First-principles data

MACE-MPA-0 (machine-learned potential) gives NaLaGe2O6 (space group I-42m) (remark: without LO-TO splitting) a highest optical phonon frequency at Γ of 724 1/cm.
LDA gives cubic tungsten trioxide (+1.6% biaxial strain in the (110) plane) (remark: without LO-TO splitting) a highest optical phonon frequency at Γ of 580 1/cm.
Tersoff (force field) predicts that zinc-blende silicon carbide (+0.5% biaxial strain in the (111) plane) (remark: without LO-TO splitting) has a highest optical phonon frequency at Γ of 985 1/cm. When unstrained SiC (3C (zinc blende), F-43m) is measured, the highest zone-centre phonon is 797.5 cm⁻¹ (292 K, FTIR reflectance).
PET-OMAD-S (machine-learned potential) predicts that orthorhombic Ga2In2SeTe3 (space group Fmm2) (-1.2% biaxial strain in the (001) plane) (remark: without LO-TO splitting) has a highest optical phonon frequency at Γ of 237 1/cm.